Calculated properties

monoclinic hafnium titanium oxide (HfTiO₄) [No. 6] | HSE06 | bulk elastic modulus: 230 GPa; vs expt.: HfTiO4 (columbite-type (alpha-PbO2), disordered cations, Pbcn): bulk modulus 147 GPa (ceramic, 300 K, high-pressure x-ray diffraction)
rhombohedral AlAs₂B₅N₄ [No. 146], keeping the B₅AlN₄P₂ lattice | HSE06 | E_onset (α = 10 μm⁻¹): 3.889 eV | reflectivity at 589 nm: 20.73 % | index of refraction at 589 nm: 2.672 | extinction coefficient at 589 nm: 0.000 | index of refraction at 193 nm: 2.859 | extinction coefficient at 193 nm: 1.461
rhombohedral C₄Cl₃CoO₄Si [No. 146] | DD-RSH-CAM | calculated minimum direct band gap: 7.702 eV
ilmenite-type O₃SnZn, under uniaxial strain of -3% in the [0001] direction | PBEsol+D3 | CBM effective mass: 0.18 mₑ
triclinic S₃SeSi₂ [No. 1], P1 ordering | r²SCAN+D4 (remark: doubtful: it includes the strain energy of another functional's geometry) | ΔE relative to the Cm configuration: -0.036 meV per atom
trigonal intermetallic Co₃AgCu₄In₄ [No. 156] | PBEsol | magnetic moment per atom: 0.17 μB/atom
tetragonal intermetallic MgAl₂Ga [No. 119] | MACE-MPA-0 (machine-learned potential) | V/N: 17.9 Å^3/atom
tetragonal lanthanum yttrium lutetium oxide (LaYLu₂O₆) [No. 123] | PBEsol | V/N: 14.6 Å^3/atom
rhombohedral iron chromium oxide (Fe₂Cr₃O₈) [No. 160] | PBEsol | ΔE_f: -1.68 eV atom⁻¹
trigonal cesium manganese vanadium fluoride (CsMnVF₆) [No. 163] | PBEsol | largest local magnetic moment (spin contribution): 4.529 μB | ΔE relative to the P312 configuration: -0.130 meV per atom
tetragonal NNbNiO [No. 129] | HSE06 | ΔE_f: -0.70 eV atom⁻¹
orthorhombic CuInO₄Sb [No. 74] | SevenNet-0 (machine-learned potential) | minimum optical phonon frequency ω_min at the Γ point (imaginary modes negative): -371.2 cm-1
tetragonal Al₂As₃In₄Sb₃ [No. 115], biaxial ε_∥ = +1.2%, (001) plane | r2SCAN (remark: doubtful) | extinction coefficient at 589 nm: 0.933
orthorhombic AlB₃P₄ [No. 38] | r2SCAN | V/N: 13.9 Å^3/atom
orthorhombic lead cadmium selenide (PbCdSe₂) [No. 26] | r2SCAN | orientationally averaged effective hole mass (harmonic average): 0.603 mₑ | median energy of optical excitations: 4.469 eV
tetragonal strontium calcium niobium oxide (SrCaNb₂O₆) [No. 123] | r2SCAN | calculated density: 5.241 g cm⁻³ | mean distance to the closest neighbouring atom: 2.169 Å | cell length a: 4.018 Å | cell parameter along the c axis: 8.035 Å | mean Nb-site bond distance (CN = 6): 2.009 Å